compound; space group; system; functional; remark; result; lab value
antiperovskite Ca3PbO; Pm-3m; -; MACE-MPA-0 (machine-learned potential); without LO-TO splitting; maximum zone-center phonon frequency (no LO-TO splitting) 250 cm^-1; -
trigonal Al6P3As2Sb; P3m1; -; GFN1-xTB (tight binding); without LO-TO splitting; maximum zone-center phonon frequency (no LO-TO splitting) 462 cm^-1; -
SrCaPt3O8; R3m; -0.8% uniaxial strain along [11-20]; HSE06@PBE; -; computed Eg^dir 2.651 eV; -
hexagonal ReMoSe4; P-6m2; -; optB88-vdW; -; average volume per atom 21 Å3/atom; -
WSeTe; -; two-dimensional (2D) nanosheet, +2.4% biaxial strain in its plane; PBE; -; lowest q = 0 optical phonon frequency ν_opt (minus sign if imaginary) 134.2 cm^-1; -
cubic copper(I) chloride; Pm-3m; -; GFN1-xTB (tight binding); -; average volume per atom 16 Å3/atom; CuCl (P63mc): volume 21.25 Å³/atom (diffraction)
orthorhombic Co4HfNbSi4; Cmmm; -; RPBE; -; formation enthalpy -0.6 eV per atom; -
Ga2SeS; -; two-dimensional (2D) nanosheet; PBEsol; doubtful; ionization energy 6.2 eV; -
trigonal MoSnSi; P3212; -2% biaxial strain in the (0001) plane; PBEsol; -; average volume per atom 16 Å3/atom; -
TiTaO4; Cmmm; +1% biaxial strain in the (100) plane; SevenNet-0 (machine-learned potential); -; average volume per atom 12 Å3/atom; -
tetragonal Ba2SnZrO6; P4/mmm; -; r2SCAN; -; formation enthalpy -3.0 eV per atom; -
rutile SnO2; P42/mnm; -; RPBE+D3; -; formation enthalpy -1.6 eV per atom; formation enthalpy -138.8 kcal/mol, or -2.006 eV/atom (rutile)
HfSn2Se6; -; sheet, +0.75% biaxial strain in its plane; PET-MAD-S 1.6 (machine-learned potential); -; "strain energy 1.141 meV atom⁻¹; mean in-plane 2D stress (positive = tensile) 0.571 N/m"; -
corundum-type In2O3; R-3c; +3.6% biaxial strain in the (0001) plane; PBEsol; -; electron effective mass m* 0.10 mₑ; unstrained In2O3 (Ia-3): electron mass 0.3 m_e (crystalline)
AlGaF6; R-3; -; PBEsol; -; computed Eg^dir 5.688 eV; -
orthorhombic antimony sulfobromide; Pnma; +1.2% biaxial strain in the (100) plane; PET-MAD-S 1.6+D3(BJ) (machine-learned potential); -; average volume per atom 27 Å3/atom; unstrained SbSBr (Pnma): volume 26.01 Å³/atom (diffraction)